First-principles data

- BaAl2C2 (P-3m1): DFT-PBEsol (remark: without LO-TO splitting) maximum zone-center phonon frequency (no LO-TO splitting) 540 1/cm
- SrCaBi4O8 (strontium calcium bismuth oxide) (Cm): r²SCAN+D3(BJ) (remark: doubtful) harmonic mean of the directional hole effective masses 1.814 m_0
- VRu2Zn intermetallic (P4/mmm), at 16 GPa: DFT-PBEsol lowest zone-center optical phonon frequency (negative if imaginary) 98.65 1/cm
- D019 Fe3Ga (P63/mmc), +1.6% [0001] uniaxial strain: DFT-HSE06 (remark: doubtful) lowest zone-center optical phonon frequency (negative if imaginary) 80.87 1/cm
- zinc-blende ZnS (F-43m), +2% [001] uniaxial strain: DFT-r2SCAN ε_s 8.6 [experimental value: unstrained ZnS (F-43m): static permittivity 8.9 (300 K, oscillator fit to infrared reflectivity)]
- K2SnGeBr6 (R3): DFT-PBEsol (remark: without LO-TO splitting) maximum zone-center phonon frequency (no LO-TO splitting) 151 1/cm
- CrNiSe2 (chromium nickel selenide) (P-31m), fixed TiCrSe2 cell: PBEsol+SOC magnetic moment 0.76 μB per atom
- Sn3Pb2Si3 (P3m1), +1% biaxial strain in the (10-10) plane, other dimensions held: DFT-r2SCAN (remark: doubtful: differences from other cells or methods may come from unequal k-meshes, smearings or other settings) lowest zone-center optical phonon frequency (negative if imaginary) 31.82 1/cm
- RbInW2O8 (P-3m1): optB88-vdW (remark: doubtful: it includes the strain energy of another functional's geometry) formation energy from the elements -2.26 eV atom⁻¹
- CsRbCa2P2 (cesium rubidium calcium phosphide) (P4mm): PET-MAD-S 1.6 (machine-learned potential) Voigt–Reuss–Hill shear modulus 10.47 GPa, polycrystalline Young's modulus (Hill) 27.35 GPa, elastic stiffness constant C11 52.52 GPa, elastic stiffness constant C12 5.77 GPa, elastic stiffness constant C13 18.08 GPa, elastic stiffness constant C33 27.15 GPa
- LiO8 (lithium oxide) (P-1): r²SCAN+D3(BJ) bulk modulus B 37 GPa
- ditin trisulfide (C2/m): DFT (LDA) near-Fermi-level density of states (DOS, window half-width ≈ 0.4 eV) 0.334 states/eV per atom